DFT results

| compound | space group | theory | birefringence magnitude | refractive index | expt. |
|---|---|---|---|---|---|
| trigonal Cd2 Sb2 Sr1 | P3̄m1, No. 164 | r²SCAN, of the electrons alone, at long wavelengths | 0.328 | 3.594 | - |
| monoclinic cadmium monochloride (CdCl) | C2/m, No. 12 | r²SCAN, of the electrons alone | 0.340 | 2.181 | - |
| monoclinic Cl2 O3 Po1 Zn2 | P2₁/m, No. 11 | r²SCAN, of the electrons alone, at long wavelengths | 0.157 | 2.027 | - |
| BiBr2F | Immm | r²SCAN, of the electrons alone | 0.644 | 2.098 | - |
| cubic copper(I) tetracyanoborate (CuBC₄N₄) | P4̄3m, No. 215 | r²SCAN, of the electrons alone, at long wavelengths | 0.000 | 1.773 | - |
| orthorhombic Bi1 S1 Sb1 Se2 | Pnma, No. 62 | r²SCAN, of the electrons alone, at long wavelengths | 0.749 | 3.643 | - |
| monoclinic antimony phosphate (SbPO₄) | P2₁/m, No. 11 | HSE06, of the electrons alone, at long wavelengths | 0.176 | 1.769 | - |
| tetragonal Ba3 S5 Te2 Zr2 | I4/mmm, No. 139 | r²SCAN, of the electrons alone, at long wavelengths | 0.082 | 2.939 | - |
| ferruccite (sodium fluoroborate) | Cmcm, No. 63 | r²SCAN, of the electrons alone, at long wavelengths | 0.007 | 1.331 | refractive index = 1.3068 (orthorhombic, at 589 nm, greatest principal value) |
| cubic cesium tin trichloride | - | r²SCAN, of the electrons alone, at long wavelengths | 0.000 | 2.278 | - |
| LiAlGeO4 | P6422 | r²SCAN, of the electrons alone, at long wavelengths | 0.001 | 1.566 | - |
| monoclinic Bi1 F1 O3 Te1 | P2₁, No. 4 | r²SCAN, of the electrons alone, at long wavelengths | 0.138 | 2.136 | - |
| orthorhombic aluminium oxychloride (AlOCl) | Pca2₁, No. 29 | r²SCAN, of the electrons alone, at long wavelengths | 0.037 | 1.593 | - |
| B2O3 | C2 | r²SCAN, of the electrons alone, at long wavelengths | 0.083 | 1.535 | B2O3 (amorphous, vitreous): refractive index = 1.463 (287.6 K); B2O3 (hexagonal, P3121): size of the birefringence = 0.033 |
| 2H-SnS2 | P-3m1 | r²SCAN, of the electrons alone, at long wavelengths | 0.462 | 2.593 | size of the birefringence = 0.69 (CdI2 type, single crystal, at 690 nm), refractive index = 2.85 (in the basal plane) |
| rhombohedral molybdenum diselenide (MoSe₂) | R3m, No. 160 | HSE06+D3, of the electrons alone, at long wavelengths | 1.113 | 3.680 | MoSe2 (2H, P63/mmc): refractive index = 3.26 (at 400 nm, Kramers-Kronig reflectivity); MoSe2 (layered, uniaxial, P63/mmc): size of the birefringence = 1.44 (at 1550 nm, optically negative, spectroscopic ellipsometry) |